compound	space group	system	method	remark	intrinsic resistivity at 300 K [micro-ohm cm]	experiment
Ir3Zr	P63/mmc	-	PBEsol	-	18.7	-
hexagonal WC	-	under biaxial strain of +2% in the (0001) plane	PBEsol	-	12.6	unstrained WC (δ-WC, hexagonal, P-6m2): resistivity 20 μΩ cm
Ti2Ga	P63/mmc	-4.5% biaxial strain in the (0001) plane	r2SCAN	-	51.8	-
HfVB2	P4/mmm	-	PBEsol	-	9.2	-
Al	Fm-3m	under biaxial strain of +0.75% in the (001) plane	PBEsol	doubtful: the k-mesh, or the interpolation on it, may be too coarse	2.4	unstrained Al (Fm-3m): resistivity 2.8 μΩ cm (bulk)
rutile OsO2	-	under 10 GPa pressure	PBEsol	-	26.7	OsO2 (P42/mnm) at ambient pressure: resistivity 15 μΩ cm (295 K)
L10 GaTi	-	-	r2SCAN	-	15.1	-
fcc Ag	-	-	r2SCAN	-	1.8	resistivity 1.6 μΩ cm (300 K)
Ti	P6/mmm	uniaxial strain ∥ [1-100]: -0.5%	PBEsol	-	50.0	unstrained Ti (P63/mmc): resistivity 42 μΩ cm (bulk)
Ta2NbN3	P-6	-	PBEsol	-	11.3	-
Ti2CS MAX phase	-	under 5 GPa pressure	PBEsol	-	13.4	Ti2CS (211 MAX phase, P63/mmc) at ambient pressure: resistivity 52 μΩ cm (300 K)
hcp Cd	-	uniaxial strain ∥ [0001]: -0.8%	PBEsol	-	9.3	unstrained Cd (P63/mmc): resistivity 7.5 μΩ cm (291 K, approximate value)